Calculated properties

hcp rhenium (P6_3/mmc) was studied in r²SCAN, where its mean Fermi velocity ⟨v_F⟩ equals 5.694 10⁵ m/s.
Within spline MEAM (force field), lonsdaleite elemental silicon (+3% equibiaxial strain in (0001)) is found to have an E_strain of 25.37 meV/atom and a half-trace of the in-plane stress tensor (compression negative) of 6.627 GPa.
Within PET-OMAD-S (machine-learned potential), Zr2VCN2 (I4mm) is found to have a lowest zone-centre optic mode frequency (negative when imaginary) of 97.98 1/cm.
Within GGA-PBEsol, La1 Rb1 S2 (R-3m) (using the KLaS2 cell parameters) is found to have a calculated minimum direct band gap of 2.603 eV.
Pd2GeSi (Pmm2) was studied in GGA-PBEsol, where its electron-phonon resistivity at 300 K equals 12.2 micro-ohm cm.
Within GGA-PBEsol, As1 Ni1 Se1 (P2_13) (remark: without LO-TO splitting) is found to have a highest phonon wavenumber at q = 0 (without LO–TO splitting) of 253 1/cm.
When PbTe (rocksalt, Fm-3m) at ambient pressure is measured, the highest zone-centre phonon is 31.46 cm⁻¹ (296 K, inelastic neutron scattering). rock-salt PbTe (Fm-3m) (at 2 GPa) was studied in PET-OMAD-S (machine-learned potential) (remark: without LO-TO splitting), where its highest phonon wavenumber at q = 0 (without LO–TO splitting) equals 58 1/cm.
Within GGA-PBEsol, delafossite CuGaO2 (R-3m) is found to have a lowest zone-centre optic mode frequency (negative when imaginary) of 130.6 1/cm, an isotropic average of the lattice thermal conductivity tensor at 300 K of 28.38 W/m-K, a lattice thermal conductivity perpendicular to the c axis at 300 K of 21.85 W/m-K, a κ_L along the c axis at 300 K of 41.42 W/m-K and an average lattice thermal conductivity of the isotopically pure crystal at 300 K of 28.84 W/m-K.
Within PBE0, B2AsSb (P-4m2) is found to have a calculated bandgap energy of 2.11 eV.
Within GGA-PBEsol, CsCl-type TiFe (using the TiRe cell parameters) is found to have a nearest-neighbor distance averaged over all atoms of 2.669 Å and an average distance from the Fe site to its 8 nearest neighbors of 2.669 Å.
When C (Fd-3m) is measured, a = 3.567 Å (diamond, 300 K) and the density is 3513 kg/m³, or 3.513 g/cm³ (diamond, 293 K). Within GGA-PBEsol, carbon (C) (Fd-3m) is found to have an a of 3.557 Å, a crystallographic density D_x of 3.546 g/cc, a nearest-neighbor distance averaged over all atoms of 1.540 Å and an average distance between C and its 4 nearest neighbours of 1.540 Å.
ordered Zn0.5Cd0.5Te (P-4m2) was studied in GGA-PBEsol, where its crystallographic density D_x equals 5.793 g/cc, its nearest-neighbor distance averaged over all atoms equals 2.686 Å, its average distance between Cd and its 4 nearest neighbours equals 2.797 Å and its average distance between Zn and its 4 nearest neighbours equals 2.650 Å.
As1 B2 N1 (P-4m2) (biaxially strained by +2% in the (001) plane, cell otherwise fixed) was studied in LDA, where its E_strain equals 11.40 meV/atom and its half-trace of the in-plane stress tensor (compression negative) equals 9.395 GPa.
Within GGA-PBEsol, Al1 Cu1 Ti2 (P4/mmm) is found to have an ab-plane ρ × λ of 6.075 10⁻¹⁶ Ω m² and a ρ_0λ along c of 14.12 10⁻¹⁶ Ω m².
Measurements on SiO2 (amorphous) find a transverse speed of sound of 3764 m/s (293 K, fused silica). Measurements on SiO2 (α, P3121) find a Debye temperature of 572 K (calorimetric, from low-temperature specific heat). silicon(IV) oxide (SiO2) (I4_1/amd) was studied in GGA-PBEsol, where its v_t (polycrystal) equals 6.392 km s⁻¹ and its Debye characteristic temperature from elastic data equals 1029 K.
In experiments on TiH2 (I4/mmm), the volume is 7.25 Å³/atom (diffraction). Within GGA-PBEsol, ε-titanium(II) hydride is found to have a mean atomic volume of 7.0 Å³ per atom.
As measured, TiC (Fm-3m) has a volume of 10.13 Å³/atom (diffraction). Within GFN1-xTB (tight binding), rock-salt TiC (Fm-3m) is found to have a mean atomic volume of 9.8 Å³ per atom.
In the lab, Cs2SeCl6 (Fm-3m) shows a volume of 30.00 Å³/atom (diffraction). cesium hexachloroselenate(IV) (Cs2SeCl6) (Fm-3m) was studied in LDA, where its mean atomic volume equals 26.0 Å³ per atom.
gamma-TiCu (P4/nmm) was studied in GGA-PBE, where its near-Fermi-level density of states (DOS, window half-width ≈ 0.2 eV) equals 0.624 states/eV per atom and its mean Fermi velocity ⟨v_F⟩ equals 3.792 10⁵ m/s.
Within PBE0@PBE, Rb2HgO2 (I4/mmm) (on the lattice of Cs2HgO2) is found to have a calculated minimum direct band gap of 4.230 eV.
Experiment gives unstrained BaCO3 (Pnma) a volume of 15.22 Å³/atom (diffraction). Within GGA-PBE, BaCO3 (R3m) (+3% uniaxial strain along [0001]) is found to have a mean atomic volume of 15.9 Å³ per atom.
Ag1 Ti2 (I4/mmm) was studied in r²SCAN, where its mean atomic volume equals 17.1 Å³ per atom.
Experiment gives CdTe (F-43m) at ambient pressure a shear modulus of 14.2 GPa and a Young's modulus of 36.5 GPa. Experiment gives CdTe (cubic, F-43m) at ambient pressure a C11 of 53.5 GPa. Experiment gives CdTe (zincblende, F-43m) at ambient pressure a C12 of 37 GPa and a C44 of 19.6 GPa (77 K). zinc-blende CdTe (F-43m) (at 6 GPa) was studied in GGA-PBEsol, where its Voigt–Reuss–Hill shear modulus equals 10.64 GPa, its Hill-averaged Young's modulus equals 30.35 GPa, its elastic stiffness c11 equals 76.10 GPa, its elastic stiffness c12 equals 64.56 GPa and its elastic stiffness c44 equals 16.01 GPa.
wurtzite Si0.5Ge0.5 (P6_3mc) (+1.2% equibiaxial strain in (0001)) was studied in GGA-PBE, where its E_strain equals 3.665 meV/atom and its half-trace of the in-plane stress tensor (compression negative) equals 2.165 GPa.
Within GGA-PBEsol, Co1 Ru1 Si2 (P4/mmm) is found to have a Debye characteristic temperature from elastic data of 500.2 K.
In experiments on unstrained TaAl3 (I4/mmm), the volume is 15.75 Å³/atom (293 K, diffraction). Within r²SCAN, D022 tantalum trialuminide (I4/mmm) (-3.6% equibiaxial strain in (110)) is found to have a mean atomic volume of 14.7 Å³ per atom.
Cu2 La1 (P6/mmm) (5 GPa) was studied in GGA-PBEsol, where its dilatation ΔV/V equals -5.904 %.
Within mBJ, LiI (Fm-3m) (+0.75% biaxial strain in the (001) plane) is found to have a directional harmonic mean hole mass ⟨1/m_h*⟩⁻¹ of 0.794 m_e.
ZrGeC2 (R3m) was studied in r²SCAN, where its enthalpy of formation equals 0.13 eV per atom.
Within GGA-PBEsol, alpha′-Ag3In (Pm-3m) (-0.5% biaxial strain in the (001) plane) (remark: doubtful: the k-mesh, or the interpolation on it, may be too coarse) is found to have a crystallographic density D_x of 10.23 g/cc, a first-shell In bond distance (max.) of 2.939 Å and an out-of-plane strain ε_⊥ for the (001) orientation of 1.266 %.
ordered Ga0.5Sc0.5N (P3m1) was studied in PET-OMat-S (machine-learned potential), where its isotropic average of the lattice thermal conductivity tensor at 300 K equals 45.96 W/m-K, its lattice thermal conductivity perpendicular to the c axis at 300 K equals 54.48 W/m-K, its κ_L along the c axis at 300 K equals 28.90 W/m-K and its average lattice thermal conductivity of the isotopically pure crystal at 300 K equals 47.60 W/m-K.
niggliite (PtSn) (biaxially strained by -3.6% in the (0001) plane, cell otherwise fixed) was studied in GGA-PBEsol, where its ab-plane ρ × λ equals 8.417 10⁻¹⁶ Ω m², its ρ_0λ along c equals 15.18 10⁻¹⁶ Ω m², its E_strain equals 59.06 meV/atom and its half-trace of the in-plane stress tensor (compression negative) equals -14.41 GPa.